[r2SCAN+U] FeGe₃O₈ (#65): formation energy from the elements = -1.72 eV/atom
[DFT-r2SCAN] MnV₃N₄ (#221): V/N = 9.0 Å³ per atom
[r2SCAN+U] zircon-type yttrium orthovanadate: density = 4.24 g/cm³, ΔE vs. competing phases = -199 meV per atom; vs lab value: density = 4.23 g/cm³ (single crystal, 300 K)
[r2SCAN+U+rVV10] Tl₂FePdCl₆ (#139): largest atomic magnetic moment = 3.45 μB, saturation magnetization = 0.00 T, FM stabilisation energy against the most favourable competing order = -34 meV per magnetic atom
[r2SCAN+U+rVV10] Rb₂MnCl₅ (#63): computed VBM–CBM gap = 1.01 eV
[DFT-r2SCAN] Cs2InGaF6 (Fm-3m): V/N = 18.9 Å³ per atom
[DFT-HSE06] KAlO₂ (potassium aluminate) (#122): formation energy from the elements = -2.65 eV/atom; vs lab value: KAlO2 (Pbca): formation enthalpy = -1141 kJ/mol, or -2.956 eV/atom (298 K)
[DFT-r2SCAN] SrSn₂P₂ (#166): formation energy from the elements = -0.60 eV/atom
[DFT-r2SCAN] Hf₃Hg (#160): net magnetization = 0.00 μB per atom
[r2SCAN+U+V (U and V by linear response)] NiCoF₆ (#148), element: Co: maximum local magnetic moment (r2SCAN+U+V) = 1.77 μB
[DFT-PBE] LaNi₂Ge₂ (#139): net magnetization = 0.00 μB per atom
[r2SCAN+rVV10] rock-salt rubidium fluoride: net magnetization = 0.00 μB per atom
[DFT-r2SCAN] Rb₃Mo₂Cl₉ (#160): V/N = 28.4 Å³ per atom; vs lab value: Rb3Mo2Cl9 (P63/mmc): volume = 27.00 Å³/atom (diffraction)
[DFT-r2SCAN] Be₂BPO₆ (#4): formation energy from the elements = -2.58 eV/atom
[DFT-r2SCAN] K₂Ag₂F₉ (#12): density = 3.79 g/cm³, ΔE vs. competing phases = 67 meV per atom, cohesive energy per atom = 2.91 eV/atom
[r2SCAN+rVV10] Cs₂In₃Br₉ (#150): density = 4.74 g/cm³, ΔE vs. competing phases = 31 meV per atom, cohesive energy per atom = 2.92 eV/atom